We ran PET-OMat-S (machine-learned potential) on TiNbCo6 (space group P4/mmm) (+1.5% biaxial strain in the (001) plane) and found that its atomic volume is 11.9 Å³/atom.

When Ag₃Cu₃Sn₂ (space group Pmm2) (-0.75% biaxial strain parallel to (100)) is calculated with PET-MAD-S 1.6 (machine-learned potential), the atomic volume is 16.4 Å³/atom.

We ran MEAM (force field) on MnFeCo (space group I4mm) (-1% uniaxial strain along [100]) and found that its atomic volume is 11.6 Å³/atom.

When Zn₃CSe (space group P3m1) is calculated with DFT (PBEsol), the atomic volume is 14.7 Å³/atom.

We ran DFT (PBE) on TiVP₄O₁₄ (space group P1) (-1% biaxial strain parallel to (001)) and found that its atomic volume is 13.2 Å³/atom.

We ran MACE-MPA-0 (machine-learned potential) on 8H-zinc monosulfide (space group P6₃mc) and found that its atomic volume is 20.2 Å³/atom. In experiments on ZnS (P63mc), the volume is 19.71 Å³/atom (8-layer polytype, diffraction).

When Sc₃BBi (space group Pm3̄m) is calculated with r2SCAN+rVV10, the atomic volume is 20.4 Å³/atom.

When InBN₂ (space group Pmmn) is calculated with rev-vdW-DF2, the atomic volume is 11.3 Å³/atom.